{"formula": "Nb4GaC3", "sg": "P6_3/mmc", "xc": "PET-OMAD-S (machine-learned potential)", "enthalpy of formation [eV atom⁻¹]": -0.64}
{"formula": "YZrSe3", "sg": "P2_1/m", "xc": "PET-MAD-S 1.6 (machine-learned potential)", "enthalpy of formation [eV atom⁻¹]": -1.82}
{"formula": "InGa2Al2P5", "sg": "Cm", "xc": "GGA-PBEsol", "enthalpy of formation [eV atom⁻¹]": -0.43}
{"formula": "SrSn2Te3", "sg": "C2/m", "xc": "r2SCAN+SOC", "enthalpy of formation [eV atom⁻¹]": -0.81}
{"formula": "Sc2ZnAl2", "sg": "P4/mbm", "xc": "SG4", "remark": "doubtful: it includes the strain energy of another functional's geometry", "enthalpy of formation [eV atom⁻¹]": -0.39}
{"formula": "TaVMoC2", "sg": "R3m", "xc": "r²SCAN", "enthalpy of formation [eV atom⁻¹]": -0.47}
{"formula": "Cu2HgSiS4", "sg": "I-42m", "xc": "GGA-PBEsol", "enthalpy of formation [eV atom⁻¹]": -0.45}
{"formula": "Y2HfP3", "sg": "I4/mmm", "xc": "GGA-PBEsol", "enthalpy of formation [eV atom⁻¹]": -1.54}
{"formula": "Sr3Al2MoO9", "sg": "P-3m1", "xc": "SOGGA", "remark": "doubtful: it includes the strain energy of another functional's geometry", "enthalpy of formation [eV atom⁻¹]": -2.87}
{"formula": "NbMoS3Se", "sg": "Pm", "case": "sheet, 1 layer", "xc": "r²SCAN", "remark": "doubtful: it includes the strain energy of another functional's geometry", "enthalpy of formation [eV atom⁻¹]": -1.01}
{"formula": "ReSeTe", "sg": "P-1", "case": "sheet, 1 layer", "xc": "r2SCAN+D3(BJ)", "enthalpy of formation [eV atom⁻¹]": -0.21}
{"formula": "Hf2MnRh", "sg": "P4/mmm", "xc": "r²SCAN", "enthalpy of formation [eV atom⁻¹]": -0.58}
{"formula": "Mg2Cd2Se3Te", "sg": "C2", "xc": "LDA", "enthalpy of formation [eV atom⁻¹]": -0.77}
{"formula": "WRhPt3Ni", "sg": "Cmcm", "xc": "PET-OMat-S (machine-learned potential)", "enthalpy of formation [eV atom⁻¹]": -0.16}
{"formula": "SrMoNiP2", "sg": "I-4m2", "xc": "BLYP", "remark": "doubtful: it includes the strain energy of another functional's geometry", "enthalpy of formation [eV atom⁻¹]": -0.72}
{"formula": "La4RuCuAu2", "sg": "Pmm2", "xc": "HSE06", "enthalpy of formation [eV atom⁻¹]": -0.55}
{"formula": "Pd3NiSiGe3", "sg": "Pm", "xc": "r²SCAN", "enthalpy of formation [eV atom⁻¹]": -0.40}
{"formula": "LaNi4Ga6", "sg": "P-6m2", "xc": "HSE06", "enthalpy of formation [eV atom⁻¹]": -0.53}
{"formula": "Y8Ni4Al3Ga", "sg": "I4/mmm", "xc": "r²SCAN", "enthalpy of formation [eV atom⁻¹]": -0.43}
{"formula": "CaGeO3", "sg": "C2/c", "xc": "MS0", "remark": "doubtful: it includes the strain energy of another functional's geometry", "enthalpy of formation [eV atom⁻¹]": -2.51, "expt.": "CaGeO3 (P-1): formation enthalpy = -1280 kJ/mol, or -2.66 eV/atom (298 K, thermochemical tables)"}
{"formula": "Cd8S5SeTe2", "sg": "Pmm2", "xc": "r²SCAN", "enthalpy of formation [eV atom⁻¹]": -0.71}
{"formula": "PdCd", "sg": "P4/mmm", "xc": "GGA-PBEsol", "enthalpy of formation [eV atom⁻¹]": -0.41}
{"formula": "Sn2TiS4TeSe", "sg": "Cm", "xc": "vdW-DF-C09", "enthalpy of formation [eV atom⁻¹]": -0.70}
{"formula": "K4InGa3S8", "sg": "P1", "xc": "GGA-PBEsol", "enthalpy of formation [eV atom⁻¹]": -0.99}